Calculated properties

formula & symmetry & system & method & remark & result & expt. \\
\hline
PtS$_{2}$ & Pnnm, No. 58 & lattice fixed to that of NiS$_{2}$ & r²SCAN & - & mean distance to the nearest neighbour 2.097 Å; mean distance from the Pt site to its 6 nearest neighbours 2.364 Å & - \\
Ge$_{2}$Rh$_{6}$SnTi$_{3}$ & Immm, No. 71 & - & GGA-PBEsol & - & energy of formation -0.80 eV per atom & - \\
AlGa$_{3}$N$_{3}$P & R3m, No. 160 & (0001) plane strained biaxially by -1.5% & HSE & - & lattice constant a 6.557 Å; lattice constant c 8.282 Å; density 4.994 g/cm³; mean distance to the nearest neighbour 1.979 Å; shortest distance from P to its first shell of neighbours 2.188 Å; longest distance from P to its first shell of neighbours 2.224 Å & - \\
rock-salt CCr & - & (001) plane strained biaxially by -3% & GGA-PBEsol & - & volume 7.8 Å³ per atom & - \\
GaKSe$_{2}$ & I-42d, No. 122 & lattice fixed to that of KInSe$_{2}$ & MS2 & - & hole mass (harmonic mean over directions) 0.776 m_e & - \\
Al$_{4}$BN$_{2}$P$_{3}$ & I-4m2, No. 119 & - & HSE & doubtful: it includes the strain energy of another functional's geometry & energy of formation -0.71 eV per atom & - \\
PbIn2Te4 & I422 & on the lattice of BaIn2Te4 & GGA-PBEsol & - & mean electron mass 0.16 electron masses & - \\
MnO & Cm, No. 8 & - & BLYP & - & net moment 0.00 μB per atom & - \\
NiO$_{3}$Ti & R-3, No. 148 & ordered, space group R-3, 62% unlike pairs & mTASK & not the ground state & largest spin moment on one atom 1.711 μB & NiO3Ti (trigonal, R-3): ordered moment 2.2 μB (for Ni, 4.2 K) \\
Ba$_{2}$CuPt & R3m, No. 160 & (0001) biaxial strain, ε$_{∥}$ = -2.25%, ε$_{⊥}$ = 0 & r²SCAN & - & mean distance to the nearest neighbour 2.903 Å; shortest distance from Pt to its first shell of neighbours 2.538 Å; longest distance from Pt to its first shell of neighbours 2.538 Å & - \\
HfO$_{6}$TaZr & Cmmm, No. 65 & - & SevenNet-0 (machine-learned potential) & - & highest zone-centre vibration of the computed cell 584.2 cm⁻¹; energy relative to the I4mm order 1.821 meV/atom & - \\
N$_{8}$Si$_{5}$Sn & Pm, No. 6 & - & DD-RSH-CAM & - & computed band gap 5.50 eV & - \\
V5S4Se6 & P3m1 & - & r2SCAN+D3(BJ) & - & energy of formation -0.90 eV per atom & - \\
RhSn$_{5}$U & P4/mmm, No. 123 & - & HSE & - & computed band gap 0.00 eV & - \\
GeMg$_{2}$P$_{4}$Pb & I-4, No. 82 & - & HSE & - & computed band gap 1.61 eV & - \\
Sc2Co3Fe & P63/mmc & - & GGA-PBEsol & - & computed band gap 0.00 eV & - \\
Cu$_{2}$STeTl$_{2}$ & Amm2, No. 38 & - & r²SCAN & doubtful & hole mass (harmonic mean over directions) 0.280 m_e & - \\
Xe & Im-3m, No. 229 & - & rVV10 & - & computed band gap 5.73 eV & Xe (Fm-3m): band gap 9.3 eV (6 K, Wannier fit to the exciton series in reflectivity) \\
Ba$_{3}$HfSb$_{6}$Zr$_{2}$ & C2/m, No. 12 & - & HISS & - & density of states within about 0.4 eV of the Fermi level 0.136 states/eV per atom & - \\
dimorphite (As$_{4}$S$_{3}$) & - & (001) biaxial strain, ε$_{∥}$ = +1%, ε$_{⊥}$ = 0 & HSE06+D3 & - & mean distance to the nearest neighbour 2.213 Å; shortest distance from S to its first shell of neighbours 2.209 Å; longest distance from S to its first shell of neighbours 2.235 Å & - \\
IrNi3Cu3 & I4mm & - & MACE-MPA-0 (machine-learned potential) & - & lowest optical phonon at the zone centre (negative if imaginary) 64.62 cm⁻¹ & - \\
Sc2CI2 & P-3m1 & - & RPA@r2SCAN & - & energy of formation -1.20 eV per atom & - \\
SiSb3 & R-3m & - & r²SCAN & - & computed band gap 0.00 eV & - \\
C$_{2}$Cr$_{2}$N$_{3}$Ti$_{3}$ & I4mm, No. 107 & lattice fixed to that of Zr$_{3}$Cr$_{2}$C$_{2}$N$_{3}$ & r²SCAN & - & mean distance to the nearest neighbour 2.139 Å; mean distance from the Ti site to its 6 nearest neighbours 2.257 Å & - \\